Computed values

Crystal & Space group & System & experiment & Method & Remark & Result \\
\hline
Ni1 Ta3 & Pm-3n & constrained to the Ta$_3$Pd lattice & - & EAM (force field) & without LO-TO splitting & highest phonon wavenumber at q = 0 (without LO–TO splitting) 203 cm^-1 \\
As2 Ba1 Ca1 Cd1 & Cmc2$_1$ & - & - & mBEEF & - & reciprocal of the direction-averaged inverse hole effective mass 0.380 m_e \\
Ag2 Ca3 Ge1 & P4/mmm & - & - & r2SCAN+SOC & - & volume per atom 24.4 Å³ per atom \\
FeB-type lanthanum monosilicide & Pnma & - & - & PBEsol & - & average DOS within approximately ±0.2 eV of the Fermi level 0.889 states/eV per atom; Hill-averaged shear modulus G$_H$ 42.41 GPa; E$_{Hill}$ 106.8 GPa; Poisson's ratio (Voigt–Reuss–Hill average) 0.259; longitudinal sound velocity v$_l$ (polycrystalline) 4.824 km s⁻¹; v$_t$ (polycrystal) 2.752 km s⁻¹ \\
Pd1 Pt1 Ru1 V1 & Pmmm & constrained to the TaRuPtPd lattice & - & r2SCAN & - & average nearest-neighbor distance ⟨d$_{NN}$⟩ 2.724 Å; mean distance d$_{avg}$ of the 12 nearest atoms from the V site 2.770 Å \\
NbRuSb half-Heusler & - & - & - & revPBE0 & - & calculated E$_g$ (direct) 2.979 eV \\
Pb3SnS4 & C2/m & -0.75% biaxial strain in the (001) plane & - & r2SCAN & - & unit cell dimension a 13.81 Å; lattice constant b 4.166 Å; lattice constant c 7.316 Å; crystallographic density D$_x$ 6.964 g/cm3; average nearest-neighbor distance ⟨d$_{NN}$⟩ 2.933 Å; min. Pb–1NN distance 2.956 Å \\
Al1 Hf2 Na1 O6 & R3 & - & - & HSE06 & - & calculated electronic band gap 6.83 eV \\
F4 Tl2 V1 & I4/mmm & ε$_{biax}$ = +0.8% in the (001) plane & - & LDA & - & magnetization M 0.42 μ_B/atom \\
TiNi2 & Fd-3m & +1.6% uniaxial strain along [001] & - & PET-OMAD-S (machine-learned potential) & - & volume per atom 12.2 Å³ per atom \\
AsAt3 & R-3 & at 1.5 GPa & - & HSE06+D3 & - & relative change in volume ΔV/V$_0$ -14.34 % \\
Ni8 Sn1 & I4/mmm & - & - & SevenNet-l3i5 (machine-learned potential) & - & volume per atom 11.7 Å³ per atom \\
Al1 Si1 Y1 & P4/nmm & - & - & PBEsol & - & electron-phonon resistivity at 300 K 37.3 uOhm cm \\
PdNiAuIn & Pmmm & -3% biaxial strain in the (001) plane & - & HSE06 & without LO-TO splitting & highest phonon wavenumber at q = 0 (without LO–TO splitting) 218 cm^-1 \\
Mg1 S1 Se2 Zn2 & Cm & - & - & PBEsol & - & formation energy from the elements -0.89 eV atom⁻¹ \\
As2 Ba2 Sr1 & P-3m1 & - & - & MACE-MPA-0 (machine-learned potential) & - & elastic stiffness coefficient c$_{44}$ 18.57 GPa; Γ-point frequency of the computational cell's topmost phonon branch 135.0 cm^-1; Poisson's ratio (Voigt–Reuss–Hill average) 0.332; longitudinal sound velocity v$_l$ (polycrystalline) 2.899 km s⁻¹; v$_t$ (polycrystal) 1.453 km s⁻¹; θ$_D$ from the mean sound velocity 145.4 K \\
Al3 Ca2 & Fdd2 & - & - & vdW-DF3-opt2 & - & average DOS within approximately ±0.2 eV of the Fermi level 0.494 states/eV per atom \\
Br3 Cl2 In2 Tl3 & Cm & +2.4% biaxial strain in (001), no Poisson relaxation & - & HSE06 & - & lowest zone-center optical phonon frequency (negative if imaginary) 11.27 cm^-1 \\
Cl5 Cs2 Mo1 & P4/mmm & - & - & vdW-DF2 & not the ground state; doubtful & reciprocal of the direction-averaged inverse hole effective mass 2.506 m_e \\
As1 Bi1 Mo1 & C2/m & - & - & optB86b-vdW & doubtful: it includes the strain energy of another functional's geometry & formation energy from the elements 0.16 eV atom⁻¹ \\
Co1 P2 Ru1 Y1 & F222 & - & - & r2SCAN-L & - & average DOS within approximately ±0.4 eV of the Fermi level 0.526 states/eV per atom \\
Co4 Sn1 Y1 & Cmmm & - & - & PET-OMat-S (machine-learned potential) & - & bulk modulus K 106 GPa \\
L12 Pt$_3$In & Pm-3m & - & volume = 15.86 Å³/atom (diffraction) & r2SCAN+rVV10 & - & volume per atom 16.1 Å³ per atom \\
Ga2 N4 Sn1 Zn1 & Pmm2 & - & - & r2SCANh & - & calculated electronic band gap 0.94 eV \\